DFT results

rev-vdW-DF2 gives Y5Pb3 [P6_3/mcm] an atomic volume of 29 A^3/atom.
vdW-DF-cx gives θ-Fe4Al13 [C2/m] a lattice parameter a of 15.354 Å, a cell length b of 7.986 Å, a length of lattice vector c of 12.369 Å and a crystallographic angle β of 107.68 degrees. In experiments on it, a = 15.495, b = 8.084, c = 12.491 Å (monoclinic, powder XRD, on the paper's own axes).